formula	space group	case	theory	remark	result	experiment
Mn3Co6Ga2Si	I4/mmm	biaxial ε_∥ = -1%, (001) plane	MACE-MPA-0 (machine-learned potential)	-	volume 11.5 Å³/atom	-
WTe2	Pmn21	-	r2SCAN+rVV10	-	density of states within about 0.4 eV of the Fermi level 0.249 states/eV per atom	-
wurtzite boron monoarsenide	-	biaxial ε_∥ = +2%, (0001) plane	GW (G₀W₀@PBE)	-	theoretical smallest direct gap 2.350 eV	unstrained BAs (F-43m): smallest direct gap 4.12 eV (298 K, ellipsometry)
BaFe2PAs	I4mm	uniaxial strain ε = +3.6% along [110]	GGA-PBEsol	-	volume 18.3 Å³/atom	-
ilmenite TiFeO3	R-3	-	GGA-PBEsol	doubtful: it includes the strain energy of another functional's geometry	formation energy -2.29 eV/atom	formation enthalpy -1233.3 kJ/mol (ilmenite, 298 K)
BaTiS3 (barium titanium trisulfide)	Amm2	-	GGA-PBEsol	-	formation energy -1.69 eV/atom	-
SrPbZr2O6	I-42m	-1.5% biaxial strain in the (001) plane	MACE-MPA-0 (machine-learned potential)	without LO-TO splitting	highest zone-center phonon 772 cm-1	-
wurtzite AlN	P63mc	-	PW91	-	volume 10.7 Å³/atom	volume 10.43 Å³/atom (diffraction)
Ge3SSe2	Immm	-	r2SCAN meta-GGA	-	shear modulus (Hill average) 47.48 GPa; Young's modulus (Hill average) 114.3 GPa; Poisson's ratio (Hill average) 0.203; longitudinal speed of sound in a polycrystal 4.909 km/s; transverse speed of sound in a polycrystal 2.996 km/s; elastic Debye temperature 355.1 K	-
Nb5Te4	I4/m	-	MACE-MPA-0 (machine-learned potential)	-	volume 21.7 Å³/atom	volume 21.63 Å³/atom (diffraction)
SiC (carborundum)	P6_3/mmc	uniaxial strain ε = +1% along [11-20]	CHGNet 0.3.0 (machine-learned potential)	-	lowest optical phonon at the zone centre (negative if imaginary) 273.0 cm⁻¹	-
Sc5Al2N7	R-3m	uniaxial strain ε = +3% along [11-20]	PET-OMAD-S+D3(BJ) (machine-learned potential)	-	volume 10.3 Å³/atom	-
Ag2Br3	R-3c	-	PBE+SOC	doubtful: it includes the strain energy of another functional's geometry	formation energy -0.42 eV/atom	-
B4PAsSb2	Cm	-	GGA-PBEsol	-	hole mass (harmonic mean over directions) 0.239 m_e	-
La2Ag3Pd3Al4	Amm2	-	MACE-MPA-0 (machine-learned potential)	-	shear modulus (Hill average) 39.25 GPa; Young's modulus (Hill average) 101.9 GPa; Poisson's ratio (Hill average) 0.298; longitudinal speed of sound in a polycrystal 4.342 km/s; transverse speed of sound in a polycrystal 2.329 km/s; elastic Debye temperature 286.8 K	-
beta-gallium sesquioxide	C2/m	biaxial ε_∥ = +2%, (001) plane	HSE06@PBE	-	theoretical band gap 3.32 eV	unstrained Ga2O3 (monoclinic, C2/m): band gap 4.9 eV